Simulation summary

Q: What does SCAN give for VWS4 in No. 187 (-3% (0001) biaxial strain, out-of-plane dimension fixed)?
A: The magnetic moment per atom is 0.16 μ_B/atom.

Task: estimate the vdW-DF2 result for Pd3Fe in No. 123 (in the FeCo3 lattice).
Answer: magnetic moment per atom 0.83 μ_B/atom
As measured, unstrained Pd3Fe (Cu3Au type, Pm-3m) has a saturation moment per atom of 1 μB (approximate value).

Q: What does DFT-LDA give for ReVSe4 in No. 187 (P = 3 GPa)?
A: The magnetic moment per atom is 0.00 μ_B/atom.

Q: What does DFT-LDA give for Sn2CoLi6 in No. 189 (in the Li6CoBi2 lattice)?
A: The magnetic moment per atom is 0.13 μ_B/atom.

Q: What does PBE+D3(BJ) give for VSn4S9Se in P3m1 (+2.4% biaxial strain in the (0001) plane)?
A: The magnetic moment per atom is 0.07 μ_B/atom.

Q: What does DFT (PBEsol) give for TaTiPb2O6 in No. 123 (remark: doubtful)?
A: The magnetic moment per atom is 0.00 μ_B/atom.

Q: What does DFT (PBE) give for Cu2Ru in No. 225?
A: The magnetic moment per atom is 0.60 μ_B/atom.

Q: What does DFT (PBEsol) give for PtNi in No. 166?
A: The magnetic moment per atom is 0.51 μ_B/atom.
Measurements on Ni0.5Pt0.5 (alloy, Fm-3m) find a saturation moment per atom of 0.22 μB (average moment per atom).

Task: estimate the DFT (PBE) result for Au4V6K in No. 70.
Answer: magnetic moment per atom 0.00 μ_B/atom

Q: What does r2SCAN meta-GGA give for PbSrFeBiO6 in F-43m (remark: not the ground state)?
A: The magnetic moment per atom is 0.30 μ_B/atom.

Q: What does DFT (PBEsol) give for V3MoO8 in No. 12?
A: The magnetic moment per atom is 0.31 μ_B/atom.

Q: What does DFT (PBEsol) give for CoAuIn2 in Cmmm (+3% biaxial strain in the (100) plane)?
A: The magnetic moment per atom is 0.29 μ_B/atom.

Q: What does DFT (PBEsol) give for MoFeNi2 in Pmmm (+1% biaxial strain in the (001) plane)?
A: The magnetic moment per atom is 0.00 μ_B/atom.

Q: What does WC give for MnFe2Ni9 in P4/mmm (-1% biaxial strain in the (001) plane)?
A: The magnetic moment per atom is 1.19 μ_B/atom.

Q: What does r2SCAN meta-GGA give for CsTiF3 in Pm-3m?
A: The magnetic moment per atom is 0.40 μ_B/atom.

Q: What does DFT (PBEsol) give for Co3Mn3S8 in No. 166?
A: The magnetic moment per atom is 0.43 μ_B/atom.